DFT results

the RPA on the volume (on r2SCAN's orbitals) gives lizardite (H4Mg3O9Si2) in #157 a RPA equilibrium volume of 10.06 Å³ per atom. In the lab, H4Mg3O9Si2 (P31m) shows a volume of 9.95 Å³/atom (diffraction).
DD-RSH-CAM with spin-orbit coupling gives ordered ZnTe0.2Se0.8 in #82 a calculated DD-RSH-CAM minimum direct gap minus fundamental gap of 0.00 eV.
r2SCAN+U predicts that InO8V3 in #1 has a formation enthalpy of -2.2 eV per atom.
LAK predicts that NaZnP in P4/nmm has a calculated bandgap energy of 1.6 eV.
r2SCAN+rVV10 predicts that BiGaSe3 in #11 (remark: with spin-orbit coupling) has a ΔE vs. competing phases of 53 meV/atom.
DFT-r2SCAN predicts that Cu7Si in #225 has a modulus of rigidity (G) of 56 GPa and a Young's modulus (Y) of 151 GPa.
r2SCAN+rVV10 predicts that V2O5 (vanadia) in #12 has a ρ_calc of 3.50 g cm⁻³, a ΔE vs. competing phases of 15 meV/atom and an atomization energy per atom of 5.94 eV per atom. When V2O5 (Pmmn) is measured, the cohesive energy is 5.6292 eV per atom (0 K). When V2O5 (rhombic, Pmmn) is measured, the density is 3.357 g/cm³ (291 K).
r2SCAN+rVV10 gives Al2O7Si2 in #15 (remark: without LO-TO splitting) a highest optical phonon frequency at Γ of 1135 1/cm.
DFT-r2SCAN predicts that N4Ti6Zn in #194 (remark: the magnetic order is undecided) has a site magnetic moment (max.) of 0.11 Bohr magnetons, a volume magnetization μ_0M of 0.05 T, an abs((N_↑ − N_↓)/(N_↑ + N_↓)) at E_F of 13 % and an energy of the lowest non-ferromagnetic order relative to the ferromagnetic state of 2 meV per magnetic atom.
DFT-HSE06 predicts that Pb3O4 (lead tetroxide) in #55 has a calculated minimum direct energy gap of 2.57 eV.
DFT-HSE06 predicts that CaMnO6Si2 in #15 has a formation enthalpy of -2.8 eV per atom. Experimentally, it has a formation enthalpy of -2947.2 kJ/mol (clinopyroxene, 298 K).
r2SCAN+rVV10 gives the (113) ordered Mg0.5Cd0.5S surface in #115 a specific surface energy of 0.8 J m⁻².